[GGA-PBEsol] CaGeSe3, freestanding sheet: average nearest-neighbor distance ⟨d_NN⟩ = 2.701 Å, geometric thickness (center to center of the outermost atoms) = 6.919 Å, cell parameter a = 3.751 Å, mean distance between the calcium site and the 6 closest atoms = 2.913 Å
[GGA-PBE] rock-salt TiN [Fm-3m]: V/N = 9.6 Å³ per atom [observed: volume = 9.49 Å³/atom (diffraction)]
[WC] TaNbC2 [R-3m]: electronic DOS in a window of about ±0.4 eV centered on the Fermi energy = 0.327 states/eV per atom
[EAM (force field)] Co2AgAl2 [R-3m] (remark: doubtful: it relaxed to a cell whose proportions differ from the given one's by over 8%): elastic constant C44 = 35.28 GPa, Poisson's ratio (Voigt–Reuss–Hill average) = 0.342, longitudinal wave velocity of the polycrystalline aggregate = 5.148 km s⁻¹, polycrystalline transverse sound velocity = 2.521 km s⁻¹, θ_D^el = 345.7 K